First-principles data

crystal, space group, system, functional, remark, largest local magnetic moment (spin contribution) [μB], experiment
tetragonal Sr2MnTeO6, I4/m, -, DFT-PBEsol, not the ground state, 4.092, -
monoclinic MnPtS2O8, C2/m, -, LDA+U, -, 4.712, -
tetragonal HoPO4, I41/amd, "(110) slab, slab thickness = 4.9 Å", DFT (r2SCAN), -, 3.886, -
CsMnTe2, P-1, -, DFT (r2SCAN), -, 4.050, -
β-CeZnPO, -, -, HISS, -, 0.907, -
monoclinic NaNiO2, P21/c, "(110) slab, slab thickness = 11.7 Å", r2SCAN+rVV10, -, 1.433, -
tetragonal Mg4CuO5, I4/mmm, "(110) slab, slab thickness = 6.3 Å", HSEsol, -, 0.769, -
rhombohedral GeTiSe3, R-3, "sheet, 2 ML", DFT (LDA), -, 0.000, -
rhombohedral LiCrSe2, R-3m, "(11-20) slab, slab thickness = 11.0 Å", DFT (r2SCAN), -, 3.101, -
tavorite FeSO4F, C2/c, -, LDA+U, not the ground state, 4.235, "ordered moment 4.32 μB (for Fe, at 2 K, by neutron diffraction)"
monoclinic Sr2CuF8, C2/m, -, AM05+U, -, 0.671, -
Na3Sr3Sb2Bi, -, "(10-10) film, film thickness ~14 Å, plane indexed on the ordered lattice, Eu replacing the outermost Sr atoms", HISS, -, 6.998, -